Simulation summary

* Zn3Mg3S4Te2 (P3m1): r2SCANh calculated minimum vertical band gap 1.217 eV
* AlNiPdHf (P63mc): MACE-MPA-0 (machine-learned potential) elastic stiffness c44 50.74 GPa, isotropic Poisson ratio (VRH) 0.336, vL (polycrystal) 4.871 km s⁻¹, transverse wave speed cT in a polycrystalline solid 2.420 km s⁻¹, Debye temperature from elastic constants 322.1 K
* InGa2Sc2N5 (Immm): SevenNet-0 (machine-learned potential) K0 192 GPa
* SrBa3O4 (Cmmm): HISS calculated VBM–CBM gap 3.95 eV
* Bi2OSe2 (Cmc21): DFT-LDA volume per atom 23.5 Å³/atom
* Ta2AsP3 (P1): DFT-LDA energy relative to the composition-weighted average of TaAs2 and TaP2 in their C2/m forms 10.16 meV atom⁻¹
* scandium vanadate (Cmcm): r2SCAN+rVV10 calculated VBM–CBM gap 3.44 eV; vs expt.: ScVO4 (I41/amd): optical gap = 3.49 eV (77 K, lowest band of the luminescence excitation spectrum)
* TlYGeI6 (P312): DFT (r2SCAN) calculated VBM–CBM gap 2.95 eV
* InIr2Y2 (Immm), +3% biaxial strain in the (100) plane: hybrid DFT (HSE06) density of electronic states g(E) within roughly 0.2 eV on either side of the Fermi level 0.456 states/eV per atom, E_strained − E_unstrained 17.79 meV atom⁻¹, ⟨σ∥⟩ (tension positive) 4.216 GPa
* AlCo2Ge (P4/mmm), on the lattice of Co2AlSi: LAK density of electronic states g(E) within roughly 0.2 eV on either side of the Fermi level 0.241 states/eV per atom, average Fermi velocity 7.149 10⁵ m/s, spin polarisation in the vicinity of the Fermi level 42.66 %, maximum atom-resolved spin moment 0.782 μ_B
* wurtzite zinc oxide (P63mc): PBEsol on HSE06 bands + spin-orbit coupling direction-averaged μe at room temperature 355.6 cm2/V·s, basal-plane electron mobility at room temperature 384.8 cm2/V·s, μe along c at room temperature 297.2 cm2/V·s, electron mobility μn (avg. in strained plane, T = 300 K) 341.0 cm2/V·s, μe at room temperature (⊥ strained plane) 384.8 cm2/V·s; vs expt.: electron mobility = 200 cm²/(V s) (wurtzite, bulk), electron mobility = 150 cm²/(V s) (in the basal plane), electron mobility = 96 cm²/(V s) (hexagonal, single crystal, 6.6e+17 carriers per cm³, along c, Hall mobility, hydrothermal, n-type)
* RhNaKRbH6 (P3m1): rev-vdW-DF2 electron band mass 0.85 m0